DFT results

Q: What does hybrid DFT (HSE06) give for Bi2 Pd1 Pt2 (R-3m, No. 166) (biaxially strained by -1% in the (0001) plane)?
A: The computed E_g is 0.00 eV.

Experimentally, unstrained O3 Ru1 Sr1 (Pnma) has an ordered moment of 1.4 μB (for Ru, neutron powder diffraction).
Q: What does TASK give for O3 Ru1 Sr1 (I4/mcm, No. 140) (biaxially strained by -1% in the (110) plane)?
A: The mean density of states in a window of roughly ±0.2 eV centred on E_F is 0.266 states/eV per atom, the electron spin polarization in an energy window around E_F is -74.65 % and the largest local magnetic moment (spin contribution) is 1.481 μB.

Q: What does DFT-PBEsol give for Ca1 F6 Mg1 Rb2 (Fm-3m, No. 225) (under an applied pressure of 4.5 GPa)?
A: The atomic volume is 14.3 Å³/atom.

Q: What does DFT (r2SCAN) give for As1 B2 N1 (P-4m2, No. 115) (remark: without LO-TO splitting)?
A: The highest optical phonon frequency at Γ is 863 cm-1.

Q: What does DFT-PBEsol give for Al4 As3 In1 N1 P1 (Cm, No. 8)?
A: The enthalpy of formation is -0.45 eV/atom.

In the lab, unstrained O2 Th1 (Fm-3m) shows a band gap of 5.5 eV (approximate).
Q: What does MS0 give for O2 Th1 (Fm-3m, No. 225) (uniaxial strain ε = -1.5% along [111])?
A: The computed minimum direct energy gap is 4.990 eV.

Task: estimate the MACE-MPA-0 (machine-learned potential) result for As1 P3 Zr8 (I4mm, No. 107).
Answer: transverse acoustic velocity v_T in polycrystalline form 3.261 km/s and Debye temperature (elastic) 412.0 K

Task: estimate the DD-RSH-CAM result for Al1 Au1 Cs2 H6 (Cm, No. 8).
Answer: computed E_g 5.96 eV

Q: What does DFT (r2SCAN) give for Al3 Ga1 N4 (R-3m, No. 166) (uniaxial strain ε = +1.5% along [1-100])?
A: The energy relative to the unstrained structure is 2.979 meV atom⁻¹ and the axial stress under uniaxial loading (tensile positive) is 7.530 GPa.

Task: estimate the DFT (r2SCAN) result for Br1 Cl3 Cs2 I2 Sn1 (Fmm2, No. 42) (biaxially strained by +2% in the (100) plane).
Answer: energy relative to the unstrained structure 1.260 meV atom⁻¹ and mean biaxial stress (tension positive) 0.261 GPa

Q: What does hybrid DFT (HSE06) give for Hf1 Ru2 Sc1 (Immm, No. 71)?
A: The computed E_g is 0.00 eV.

Task: estimate the DFT (r2SCAN) result for Cs1 Hg2 Li2 Rb1 Se4 (Cmm2, No. 35).
Answer: electron effective mass 0.42 m_e